Calculated properties

lithium strontium hexafluoroaluminate (LiSAF) by an estimate of Ce³⁺'s light (r²SCAN+U ΔSCF and a learned potential's force constants, scaled to measurement) → estimated Ce³⁺ 5d–4f photoluminescence (PL) energy 4.29 eV
Sr₃Ga₃SbSi₂O₁₄ (P321) by an estimate of Ce³⁺'s light (r²SCAN+U ΔSCF and a learned potential's force constants, scaled to measurement) → estimated Ce³⁺ 5d–4f photoluminescence (PL) energy 3.35 eV
wollastonite (monocalcium silicate) (P1̄) by an estimate of Ce³⁺'s light (r²SCAN+U ΔSCF and a learned potential's force constants, scaled to measurement) → estimated Ce³⁺ 5d–4f photoluminescence (PL) energy 3.49 eV
NaBaGaS₃ (Pnma) by an estimate of Ce³⁺'s light (r²SCAN+U ΔSCF and a learned potential's force constants, scaled to measurement) → estimated Ce³⁺ 5d–4f photoluminescence (PL) energy 2.90 eV
Gd2SiO5 (P21/c) by an estimate of Ce³⁺'s light (PBEsol ΔSCF and a learned potential's force constants, scaled to measurement) → estimated Ce³⁺ 5d–4f photoluminescence (PL) energy 3.21 eV
CaCuSF (P4/nmm) by an estimate of Ce³⁺'s light (r²SCAN+U ΔSCF and a learned potential's force constants, scaled to measurement) → estimated Ce³⁺ 5d–4f photoluminescence (PL) energy 2.67 eV
Gd(OH)₂Cl (P2₁/m) by an estimate of Ce³⁺'s light (r²SCAN+U ΔSCF and a learned potential's force constants, scaled to measurement) → estimated Ce³⁺ 5d–4f photoluminescence (PL) energy 3.15 eV
NaGdO₂ (I4₁/amd) by an estimate of Ce³⁺'s light (r²SCAN+U ΔSCF and a learned potential's force constants, scaled to measurement) → estimated Ce³⁺ 5d–4f photoluminescence (PL) energy 2.60 eV
Ba2Zn2(AsO4)2(TeO3) (P21/c) by an estimate of Ce³⁺'s light (r²SCAN+U ΔSCF and a learned potential's force constants, scaled to measurement) → estimated Ce³⁺ 5d–4f photoluminescence (PL) energy 3.73 eV
Rb₂NaYCl₆ (Fm3̄m) by an estimate of Ce³⁺'s light (r²SCAN+U ΔSCF and a learned potential's force constants, scaled to measurement) → estimated Ce³⁺ 5d–4f photoluminescence (PL) energy 3.45 eV
barium yttrium oxide (Pnma), site: Ba by an estimate of Ce³⁺'s light (r²SCAN+U ΔSCF and a learned potential's force constants, scaled to measurement) → estimated Ce³⁺ 5d–4f photoluminescence (PL) energy 2.78 eV
Ac₃Al₅O₁₂ (Ia3̄d) by an estimate of Ce³⁺'s light (r²SCAN+U ΔSCF and a learned potential's force constants, scaled to measurement) → estimated Ce³⁺ 5d–4f photoluminescence (PL) energy 2.20 eV
Na₃GdI₆ (C2) by an estimate of Ce³⁺'s light (r²SCAN+U ΔSCF and a learned potential's force constants, scaled to measurement) → estimated Ce³⁺ 5d–4f photoluminescence (PL) energy 3.12 eV
BaGa₂I₆ (R3) by an estimate of Ce³⁺'s light (r²SCAN+U ΔSCF and a learned potential's force constants, scaled to measurement) → estimated Ce³⁺ 5d–4f photoluminescence (PL) energy 2.90 eV
strontium hafnium oxide (R3̄) by an estimate of Ce³⁺'s light (r²SCAN+U ΔSCF and a learned potential's force constants, scaled to measurement) → estimated Ce³⁺ 5d–4f photoluminescence (PL) energy 3.29 eV
CsGdMgS₃ (Cmcm) by an estimate of Ce³⁺'s light (PBEsol ΔSCF and a learned potential's force constants, scaled to measurement) → estimated Ce³⁺ 5d–4f photoluminescence (PL) energy 2.76 eV
Sr₃GeO₅ (I4cm) by an estimate of Ce³⁺'s light (PBEsol ΔSCF and a learned potential's force constants, scaled to measurement) → estimated Ce³⁺ 5d–4f photoluminescence (PL) energy 2.55 eV
Ca2(O2)F2 (C2/m) by an estimate of Ce³⁺'s light (r²SCAN+U ΔSCF and a learned potential's force constants, scaled to measurement) → estimated Ce³⁺ 5d–4f photoluminescence (PL) energy 2.47 eV
6H-Ba₄Ta₂O₉ (P6₃/m) by an estimate of Ce³⁺'s light (r²SCAN+U ΔSCF and a learned potential's force constants, scaled to measurement) → estimated Ce³⁺ 5d–4f photoluminescence (PL) energy 2.92 eV
walstromite (BaCa₂Si₃O₉) by an estimate of Ce³⁺'s light (r²SCAN+U ΔSCF and a learned potential's force constants, scaled to measurement) → estimated Ce³⁺ 5d–4f photoluminescence (PL) energy 3.53 eV
LaTeI (Pmmn) by an estimate of Ce³⁺'s light (r²SCAN+U ΔSCF and a learned potential's force constants, scaled to measurement) → estimated Ce³⁺ 5d–4f photoluminescence (PL) energy 2.51 eV
CaMgGeO₄ olivine by an estimate of Ce³⁺'s light (r²SCAN+U ΔSCF and a learned potential's force constants, scaled to measurement) → estimated Ce³⁺ 5d–4f photoluminescence (PL) energy 2.86 eV
NaGdSe₂ (R3̄m) by an estimate of Ce³⁺'s light (PBEsol ΔSCF and a learned potential's force constants, scaled to measurement) → estimated Ce³⁺ 5d–4f photoluminescence (PL) energy 2.53 eV
strontium oxyorthosilicate (I4/mcm) by an estimate of Ce³⁺'s light (r²SCAN+U ΔSCF and a learned potential's force constants, scaled to measurement) → estimated Ce³⁺ 5d–4f photoluminescence (PL) energy 2.43 eV